Calculated properties

formula  space group  method  remark  enthalpy of formation [eV atom⁻¹]  lab value
1T-CrTe2  P-3m1  r²SCAN+rVV10  -  -0.36  -
Cs5P5Se12  P-4  r2SCAN  -  -0.74  -
uranium boride UB₄  P4/mbm  PBE  -  -0.51  formation enthalpy = -58.7 kcal/mol (298 K)
FeTe2O5Br  P21/c  revPBE  it relaxed far from the starting structure  -0.86  -
zinc-blende InSb  -  LDA  -  -0.09  formation enthalpy = -30.5 kJ/mol (cubic, 298 K)
gamma-CsPbI3  Pnma  HSEsol  -  -1.11  formation enthalpy = -538.9 kJ/mol (solution calorimetry in DMSO)
half-Heusler YNiSb  -  MS2  -  -0.90  -
Pb5Ge3O11  P3  PBEsol  -  -1.45  -
intermetallic YFe₃  R3̄m  PBEsol  -  -0.04  -
Nd₃Ga₃Ge₂O₁₀S₃  P6̄2c  optB88-vdW  -  -2.30  -
scandium silicide Sc₅Si₃  P6₃/mcm  B3LYP  -  -0.76  formation enthalpy = -0.9316 eV/atom (solute-solvent drop calorimetry at 1473 K)
FeB-type ThSi  -  LAK  -  -0.71  formation enthalpy = -126 kJ/mol (298 K)